Q: What does GGA-PBEsol give for Cs2Al2As2S [C2/m]?
A: The theoretical E_gap is 1.57 eV.

Q: What does LDA+U give for Co4P4SeS3 [R3]?
A: The electron effective mass is 2.57 m0.

Task: estimate the HSE06 result for AgHg2GaTe4 [I-42m].
Answer: electron effective mass 0.04 m0

When unstrained BN (h-BN, P63/mmc) is measured, the thermal conductivity is 602 W/(m K) (in the basal plane, 298 K, trilayer, uncertainty 247). When unstrained BN (hexagonal (α-BN), P63/mmc) is measured, the thermal conductivity is 2.9 W/(m K) (along c). When unstrained BN (hexagonal, P63/mmc) is measured, the thermal conductivity is 57 W/(m K) (ceramic, 298 K).
Task: estimate the r2SCAN+rVV10 result for h-BN [P63/mmc] (-0.75% uniaxial strain along [1-100]) (remark: doubtful).
Answer: average lattice thermal conductivity at 300 K 191.1 W/m-K, lattice thermal conductivity perpendicular to the c axis at 300 K 284.1 W/m-K, c-axis lattice thermal conductivity at 300 K 5.189 W/m-K and mean κ_lat of the monoisotopic crystal at T = 300 K 247.0 W/m-K

Q: What does r²SCAN give for CaLu2S3 [P-3m1]?
A: The mean density of states in a window of roughly ±0.2 eV centred on E_F is 0.293 states/eV per atom.

Q: What does r²SCAN give for Zn4S3Se [P-4m2] (remark: doubtful: two programs disagree under PBEsol)?
A: The relative permittivity ε_r (electronic contribution, averaged over directions) is 5.670, the polarization-averaged long-wavelength refractive index is 2.381 and the birefringence (n_e − n_o) is -0.004.

Task: estimate the r²SCAN result for Ag2ZnGeTe4 [I-4] (+1.2% shear strain between [100] and [001]) (remark: without LO-TO splitting).
Answer: highest optical phonon frequency at Γ 214 cm⁻¹

Task: estimate the HSE06 result for Tl3NbO4 [Imm2] (under an applied pressure of 2 GPa).
Answer: theoretical direct band gap 3.564 eV

Experimentally, TeO2 (P41212) has a highest zone-centre phonon of 786 cm⁻¹ (at 85 K, by Raman scattering, on a single crystal).
Q: What does r²SCAN give for alpha-TeO2 (uniaxial ε_[100] = +2.4%, ε_⊥ = 0) (remark: without LO-TO splitting)?
A: The highest optical phonon frequency at Γ is 779 cm⁻¹.

Q: What does SevenNet-l3i5+D3(BJ) (machine-learned potential) give for CsAcO2 [P6_3/mmc]?
A: The atomic volume is 22.1 Å3/atom.

Q: What does GGA-PBEsol give for Ba2GaTaO6 [Fm-3m]?
A: The G_VRH is 91.13 GPa, the VRH Young's modulus is 231.8 GPa, the C11 is 257.6 GPa, the C12 is 125.2 GPa and the C44 is 112.9 GPa.

Task: estimate the LDA result for ScOBr [C2/m] (remark: doubtful: it includes the strain energy of another functional's geometry).
Answer: ΔE_f -3.14 eV per atom

Q: What does r²SCAN give for Co2Al2Si [P-3m1]?
A: The mean density of states in a window of roughly ±0.2 eV centred on E_F is 0.588 states/eV per atom.

Task: estimate the r²SCAN result for MgY2F8 [C2/m] (+1.5% [010] uniaxial strain).
Answer: theoretical direct band gap 8.167 eV

Q: What does AM05 give for Sr3Sn2O7 [Cmmm] (lattice parameters set to Ba3Sn2O7 values)?
A: The theoretical direct band gap is 1.996 eV.

Task: estimate the HISS result for YNbN2 [P6_3/mmc] (+4.5% (0001) biaxial strain, out-of-plane dimension fixed) (remark: without LO-TO splitting).
Answer: highest optical phonon frequency at Γ 663 cm⁻¹

Task: estimate the MS-PBEl result for Zr2CoSi2 [C2/m] (uniaxial ε_[010] = +1.6%, ε_⊥ = 0).
Answer: theoretical E_gap 0.00 eV

Q: What does PBEsol on HSE06 bands + SOC give for GeSiC2 [P-4m2] (remark: doubtful)?
A: The μ_h (strain-plane average, 300 K) is 401.8 cm²/(V s) and the out-of-plane hole mobility at 300 K (normal to the strain plane) is 393.7 cm²/(V s).

Q: What does HSE06+BSE give for ScAlCO [P63mc] (+0.8% uniaxial strain along [1-100])?
A: The BSE refractive index at 589 nm is 3.019.

Q: What does MVS give for K2PbSe2O8 [R-3m] (-2.4% isotropic strain within the (11-20) plane)?
A: The theoretical direct band gap is 4.849 eV.

Q: What does PET-MAD-S 1.6 (machine-learned potential) give for Y6C3Se2S [C2/m] (remark: without LO-TO splitting)?
A: The highest optical phonon frequency at Γ is 464 cm⁻¹.

Q: What does optB88-vdW give for HfZrTi2P2 [I4mm]?
A: The atomic volume is 16.4 Å3/atom.

Task: estimate the r²SCAN result for Mg2CdS2Se [Cmc2_1].
Answer: ΔE_f -1.34 eV per atom

Q: What does SevenNet-0 (machine-learned potential) give for PdRuF6 [R-3] (-1% isotropic strain within the (0001) plane)?
A: The lowest zone-center optical phonon frequency (negative if imaginary) is 109.8 cm⁻¹.

Task: estimate the AM05 result for CsAgPbF6 [P312].
Answer: theoretical E_gap 1.00 eV

Task: estimate the r2SCAN+D4 result for Ba4SeTe3 [Pmmm] (-2.4% (001) biaxial strain, out-of-plane dimension fixed).
Answer: static dielectric constant ε_0 11.4

Task: estimate the r2SCAN+D3(BJ) result for Hf2ZrSnSe8 [P3m1] (+3.6% shear, axes [11-20] and [0001]) (remark: without LO-TO splitting).
Answer: highest optical phonon frequency at Γ 267 cm⁻¹

Task: estimate the TASK result for Sc3InGaN5 [Imm2] (remark: doubtful).
Answer: harmonic mean of the directional hole effective masses 0.477 m0

Task: estimate the MACE-MPA-0 (machine-learned potential) result for CaGe [Cmcm] (-1.5% biaxial strain in the (001) plane) (remark: without LO-TO splitting).
Answer: highest optical phonon frequency at Γ 223 cm⁻¹

Task: estimate the mBEEF result for TaZnBi [I4/mmm].
Answer: mean density of states in a window of roughly ±0.2 eV centred on E_F 0.331 states/eV per atom

Q: What does PBEsol+D3 give for AgBa2TlI6 [R3]?
A: The harmonic mean of the directional hole effective masses is 0.937 m0.

Task: estimate the GGA-PBEsol result for ScHf4 [I4/m].
Answer: C33 131.2 GPa, C44 58.24 GPa, Γ-point frequency of the computational cell's topmost phonon branch 200.8 cm⁻¹, Hill-averaged Poisson ratio 0.303, aggregate compressional wave velocity V_P 3.633 km/s and polycrystalline transverse sound velocity 1.931 km/s